When AlInN2 in R3m is calculated with r2SCAN, the a-axis length is 3.301 angstrom and the c is 16.42 angstrom.
We ran PBE on Mn$_{Cu}$ in chalcopyrite InCuS$_{2}$ in No. 122 (1 in 8) and found that its a-axis length is 5.605 angstrom, its c is 11.28 angstrom, its mean distance between the dopant and its 4 nearest neighbours is 2.393 angstrom and its volume change per atom is 1.718 %.
As measured, AlP (F-43m) has a = 5.451 Å (sphalerite, 298 K) and a density of 2.4 g/cm³ (cubic, 300 K). We ran PBE on zinc-blende AlP in F-43m and found that its a-axis length is 5.505 angstrom, its density is 2.307 g/cc, its nearest-neighbor distance averaged over all atoms is 2.384 angstrom and its minimum nearest-neighbour distance is 2.384 angstrom.
We ran PBE on N$_{O}$ (site 1 of 2) in tetragonal ZrHfSi$_{2}$O$_{8}$ in No. 119 (4.17% N) and found that its a-axis length is 6.663 angstrom, its c is 6.031 angstrom, its average distance from the impurity site to its closest neighbour is 1.718 angstrom and its volume change per atom is 0.643 %.
When B$_{C}$ (site 3 of 3) in rhombohedral Si$_{5}$C$_{3}$Ge$_{2}$ in No. 160 (16.7% B) is calculated with PBEsol, the a-axis length is 3.279 angstrom, the c is 44.57 angstrom, the mean distance between the dopant and its 4 nearest neighbours is 1.946 angstrom and the volume change per atom is 2.812 %.
We ran LDA on a (110) film of HfC (about 10 Å thick) and found that its a-axis length is 3.238 angstrom, its lattice parameter b is 4.579 angstrom, its nearest-neighbor distance averaged over all atoms is 2.200 angstrom and its vertical distance between the top and bottom atoms is 7.927 angstrom.
We ran r2SCAN on Li$_{Zn}$ in β-brass (ZnCu) in No. 221 (6.25% Li) and found that its a-axis length is 2.921 angstrom, its mean distance between the dopant and its 8 nearest neighbours is 2.540 angstrom and its volume change per atom is -0.198 %.
When Au$_{Rh}$ in cubic Al$_{3}$Rh in No. 221 (1 in 8) is calculated with PBEsol, the a-axis length is 3.862 angstrom, the mean distance between the dopant and its 12 nearest neighbours is 2.780 angstrom and the volume change per atom is 1.502 %.
When Al$_{Ge}$ in tetragonal Th$_{2}$SiGeO$_{8}$ in No. 119 (1 in 4) is calculated with r2SCAN, the a-axis length is 7.193 angstrom, the c is 6.453 angstrom, the mean distance between the dopant and its 4 nearest neighbours is 1.764 angstrom and the volume change per atom is -0.244 %.
We ran PBEsol on Be2YTaSi2 in P-3m1 and found that its a-axis length is 3.707 angstrom, its c is 7.303 angstrom, its density is 6.572 g/cc, its nearest-neighbor distance averaged over all atoms is 2.355 angstrom and its minimum nearest-neighbour distance is 2.144 angstrom.
When KLaMoO4 in P4/nmm is calculated with PBEsol, the a-axis length is 3.973 angstrom and the c is 12.86 angstrom.
When tetragonal Mg$_{3}$Li$_{2}$As$_{2}$S in No. 123 is calculated with PBE, the a-axis length is 3.859 angstrom and the c is 9.737 angstrom.
We ran r2SCAN on Zn substituting for B in cristobalite-type BPO4 in I-4 (12.5% Zn) and found that its a-axis length is 4.425 angstrom, its c is 6.694 angstrom, its mean distance between the dopant and its 4 nearest neighbours is 1.865 angstrom and its volume change per atom is 3.763 %.
As measured, ScLiS2 (R-3m) has a = 3.687 Å (powder diffraction). We ran PBEsol on rhombohedral ScLiS$_{2}$ in No. 166 and found that its a-axis length is 3.648 angstrom and its c is 17.99 angstrom.
When Br substituting for Se (next to 3 Hf) in TaHfSe4 in P-6m2 (1 in 16) is calculated with PBE+D3(BJ), the a-axis length is 3.519 angstrom, the c is 12.75 angstrom, the mean distance between the dopant and its 3 nearest neighbours is 2.765 angstrom and the volume change per atom is 0.281 %.
We ran r²SCAN+rVV10 on Br$_{Te}$ (site 4 of 5) in trigonal Ge$_{2}$BiGaTe$_{5}$ in No. 156 (5% Br) and found that its a-axis length is 4.139 angstrom, its c is 17.73 angstrom, its mean distance between the dopant and its 6 nearest neighbours is 3.199 angstrom and its volume change per atom is 0.531 %.